Calculated properties

Within r2SCAN, monoclinic Mg3CdZnSeTe4 (Cm) is found to have a bulk modulus B0 of 41 GPa.
trigonal NbHf2Se2Te4 (P3m1) (at the lattice parameters of NbMo2Se2Te4) was studied in PBEsol+SOC, where its calculated band-gap energy equals 0.00 eV.
Within MACE-MPA-0 (machine-learned potential), rhombohedral Ru2Ir2Co (R3m) is found to have a single-crystal elastic constant C44 of 147.3 GPa, a Hill-averaged Poisson ratio of 0.258, a longitudinal sound velocity vl (polycrystalline) of 5.923 km s⁻¹, an aggregate shear-wave velocity VS of 3.384 km s⁻¹ and a Debye temperature ΘD from the average sound velocity of 468.1 K.
Within r2SCAN, tetragonal V5RhIn2 (P-4m2) ([100], [001] shear strain component = +3%) is found to have a DOS near EF (about ±0.2 eV) of 0.623 states/eV per atom, a ΔE vs. the undeformed cell of 1.702 meV atom⁻¹ and a stress in shear of 1.262 GPa.
Within WC, LiLa2FeO6 (R-3) (-0.75% uniaxial strain along [0001]) (remark: not the ground state) is found to have a magnetic moment of 0.30 μB per atom.
VMoP2 (P63/mmc) was studied in LDA (VWN), where its DOS near EF (about ±0.2 eV) equals 0.542 states/eV per atom.
Within PET-MAD-S 1.6 (machine-learned potential), tetragonal Mg5Lu (P4/mmm) is found to have a cell volume per atom of 23.6 A^3/atom.
rhombohedral HfSeHBr (R3m) was studied in rev-vdW-DF2, where its single-crystal elastic constant C33 equals 42.11 GPa, its single-crystal elastic constant C44 equals 9.37 GPa, its Hill-averaged Poisson ratio equals 0.245 and its reciprocal of the direction-averaged inverse hole effective mass equals 0.692 m₀.
Within PBEsol, RbNa2AgO2 (I4/mmm) is found to have a me* of 0.67 m₀.
cubic ReFeCoGe (F-43m) was studied in WC, where its magnetic moment equals 0.86 μB per atom.
Within r2SCAN, stannite Cu2HgSnSe4 is found to have a cell volume per atom of 24.7 A^3/atom. When it is measured, the volume is 24.25 Å³/atom (diffraction).
Li2SnGeS4 (Cm) (-1% biaxial strain in the (100) plane) was studied in Hartree-Fock, where its calculated band-gap energy equals 8.37 eV.
Within r²SCAN+D3(BJ), HfSn4Se10 (P-3m1) is found to have a cell volume per atom of 26.1 A^3/atom.
Within rev-vdW-DF2, monoclinic InGaAlTe3 (Cm) ((001) in-plane biaxial strain of +0.8%) is found to have a calculated direct gap Eg,dir of 1.041 eV.
Within rVV10, tetragonal pentaerythritol (C5H12O4) (4 GPa) is found to have a me* of 0.81 m₀.
triclinic C26H10F2N4S2 (P-1) (1 GPa) was studied in HSE06+D3, where its cell volume per atom equals 10.7 A^3/atom. As measured, C26H10F2N4S2 (P-1) at ambient pressure has a volume of 11.63 Å³/atom (298 K, diffraction).
NbCo3Si2 (P4/mmm) was studied in SevenNet-0 (machine-learned potential) (remark: without LO-TO splitting), where its highest phonon wavenumber at q = 0 (without LO–TO splitting) equals 318 cm^-1.
MoPt4 (I4/mmm) was studied in PET-MAD-S 1.6 (machine-learned potential), where its bulk modulus B0 equals 228 GPa.
LiCd2GaTe4 (I-42m) (on the lattice of LiCd2InTe4) was studied in mTASK, where its calculated band-gap energy equals 2.44 eV.
trigonal Cd2ZnS2Se (P3m1) (6 GPa) was studied in HSE06@PBE, where its calculated band-gap energy equals 1.69 eV.
orthorhombic Ru2In3Pb (Pmma) was studied in r2SCAN, where its ρ equals 9.618 g cm⁻³, its nearest-neighbor distance averaged over all atoms equals 2.763 Å, its unit-cell edge length a equals 6.494 Å, its unit-cell edge length b equals 6.178 Å and its unit cell dimension c equals 6.487 Å.
Within r2SCAN, triclinic C10H20MgO12 (P-1) (1 GPa) is found to have a calculated band-gap energy of 3.37 eV.
rhombohedral H4GeNI3 (R3) was studied in HSE06+D3 (remark: doubtful: two programs disagree under rev-vdW-DF2), where its calculated band-gap energy equals 2.23 eV.
monoclinic PbTiAs2O8 (C2/m) ((010) in-plane biaxial strain of +4.5%) was studied in PBEsol (remark: doubtful), where its reciprocal of the direction-averaged inverse hole effective mass equals 2.163 m₀.